Calculated properties

| crystal | space group | system | observed | functional | remark | result |
|---|---|---|---|---|---|---|
| LuNiFeO4 | R3m | +1.2% biaxial strain in the (0001) plane | - | PBE | - | lattice constant a 3.460 Å; unit-cell parameter c 24.19 Å; crystal density 7.022 g cm⁻³; mean nearest-neighbour distance 1.966 Å; min. Ni–1NN distance 1.967 Å; d_max from Ni to its first coordination shell 2.166 Å |
| monoclinic CoSb2 | - | - | - | PBE | doubtful: it includes the strain energy of another functional's geometry | relative energy E_rel (reference: Pnnm structure) -10.18 meV per atom |
| HfSi3O8 | P2 | +1.5% biaxial strain in the (001) plane | - | HSE06@PBE | - | calculated VBM–CBM gap 6.50 eV |
| KLiTa2O6 | R3 | - | - | PBE | doubtful | orientationally averaged effective hole mass (harmonic average) 1.893 m_0 |
| alpha-LiAlO2 | - | -0.75% biaxial strain in the (0001) plane | unstrained LiAlO2 (P41212): volume 10.52 Å³/atom (diffraction) | PBE+D4 | - | V/N 7.9 Å³ per atom |
| TiSiC2 | P3m1 | -0.5% uniaxial strain along [0001] | - | PBEsol | - | mean lateral strain ε_lat 0.143 % |
| CsLiH4SO5 | Cm | -1.5% biaxial strain in the (001) plane | CsLiH4SO5 (Cm): a = 11.927, b = 5.67, c = 4.828 Å (diffraction structure determination, on the paper's own axes) | PBE | - | lattice constant a 11.96 Å; cell length b 5.663 Å; unit-cell parameter c 4.843 Å; crystal density 2.714 g cm⁻³; mean nearest-neighbour distance 1.434 Å; min. Li–1NN distance 1.946 Å |
| Ru2CuAl6 | C2/m | at 2.5 GPa | - | optB86b-vdW | - | DOS near E_F (about ±0.2 eV) 0.214 states/eV per atom |